Calculated properties

| Formula | Space group | Theory | Result | lab value |
|---|---|---|---|---|
| NiAs-type NiBi | - | PBEsol | D_calc 11.78 g/cm³; average nearest-neighbour interatomic distance 2.642 Å; a 4.105 Å; c-axis lattice parameter 5.169 Å; mean bond length between the Bi site and its 6 nearest neighbours 2.700 Å | a = 4.07, c = 5.35 Å (NiAs type) |
| CuAl | P213 | PBEsol | D_calc 5.641 g/cm³; average nearest-neighbour interatomic distance 2.466 Å; a 4.741 Å; mean bond length between the Cu site and its 7 nearest neighbours 2.540 Å | CuAl (body-centered orthorhombic): density = 5.13 g/cm³ |
| tantalum nitride (TaN) | P6_3/mmc, no. 194 | PBEsol | D_calc 15.28 g/cm³; average nearest-neighbour interatomic distance 2.220 Å; a 2.890 Å; c-axis lattice parameter 5.861 Å; minimum distance from Ta to any other atom 2.220 Å | a = 3.048, c = 4.918 Å (diffraction); TaN (hexagonal, P-62m): density = 14.1 g/cm³ (directly measured, not X-ray density) |
| B1 CdTe | - | r2SCAN | D_calc 7.078 g/cm³; average nearest-neighbour interatomic distance 3.042 Å; a 6.084 Å; minimum distance from Cd to any other atom 3.042 Å | CdTe (sphalerite, F-43m): density = 5.8569 g/cm³ (298 K, X-ray density) |
| TaSiB2 | R-3m, no. 166 | PBEsol | D_calc 8.716 g/cm³; average nearest-neighbour interatomic distance 2.205 Å; a 3.224 Å; c-axis lattice parameter 14.64 Å; mean bond length between the B site and its 6 nearest neighbours 2.227 Å | - |
| platinum telluride (PtTe) | P-6m2, no. 187 | PBEsol | D_calc 12.16 g/cm³; average nearest-neighbour interatomic distance 2.804 Å; a 4.018 Å; c-axis lattice parameter 3.151 Å; mean bond length between the Pt site and its 6 nearest neighbours 2.804 Å | - |
| L12 TiPd3 | Pm-3m | PBEsol | D_calc 10.55 g/cm³; average nearest-neighbour interatomic distance 2.734 Å; a 3.866 Å; mean bond length between the Pd site and its 12 nearest neighbours 2.734 Å | a = 3.82 Å (diffraction) |
| NaGaTe2 | I-42d | PBEsol | D_calc 4.367 g/cm³; average nearest-neighbour interatomic distance 2.737 Å; a 7.176 Å; c-axis lattice parameter 10.28 Å; mean bond length between the Na site and its 4 nearest neighbours 3.107 Å | - |